First-principles data

Compound; Symmetry; Case; Functional; Remark; Result; lab value
Au2Cu4Pt; Cmmm; -; r²SCAN; -; atomic volume 14.2 A^3/atom; -
BrCaO6Rh; P312; +2.4% equibiaxial strain in (0001), other strain components zero; HSE06; -; calculated electronic band gap 2.37 eV; -
Fe6IrRhTi8; I4/mmm; -; r2SCAN+rVV10; doubtful; magnetic moment per atom 0.12 Bohr magnetons per atom; -
N; C2/c; -; rev-vdW-DF2; -; atomic volume 20.5 A^3/atom; -
B19 AuTi; -; -; r²SCAN; -; largest Au–ligand distance in the first coordination shell 2.983 Å; -
Na2FeC5N6H4O3; Pnnm; -; r²SCAN; -; lowest zone-centre optic mode frequency (negative when imaginary) 15.27 cm⁻¹; -
HfO6Pb2Zr; P4/mmm; same cell size and shape as Pb2HfTiO6; GW (G0W0@r2SCAN); -; calculated smallest valence-to-conduction band gap at the same k-point 3.067 eV; -
Cu2S2SnTe; Imm2; -; HSE06; -; calculated electronic band gap 0.78 eV; -
Rh2Al2Sn; P-3m1; -; r²SCAN; -; "density 7.515 g/cm³; average nearest-neighbor distance 2.499 Å; lattice parameter a 4.334 Å; lattice parameter c 5.142 Å; avg. NN distance at the Al site (11 neighbors) 2.841 Å"; -
BrCl5In2V; I4mm; -; HSE06; -; calculated electronic band gap 0.00 eV; -
TiSi3O8; P2/m; +1% biaxial strain in the (001) plane; SevenNet-0 (machine-learned potential); -; atomic volume 8.7 A^3/atom; -
C5FeO5; C2/c; +1.2% biaxial strain in the (100) plane; HSE06+D3; -; largest C–ligand distance in the first coordination shell 1.147 Å; -
Cu2HPSe4; P1; -; PET-OMat-S (machine-learned potential); -; atomic volume 20.2 A^3/atom; -
Se; R-3m; 4 GPa; PBEsol+D3(BJ); -; atomic volume 20.5 A^3/atom; Se (P21/c) at ambient pressure: volume 30.13 Å³/atom (diffraction)
Al2Au2Ni2TiZr; P3m1; -; PET-OMat-S (machine-learned potential); -; heat of formation -0.56 eV/atom; -
MnCo4Al2Ga; Pmmm; -; PET-OMat-S (machine-learned potential); -; "polycrystalline shear modulus in the Voigt-Reuss-Hill approximation 86.79 GPa; VRH Young's modulus 222.9 GPa; ν (Hill average) 0.284; polycrystalline longitudinal sound velocity 6.256 km/s; polycrystalline transverse sound velocity 3.436 km/s; Debye temperature ΘD from the average sound velocity 502.3 K"; -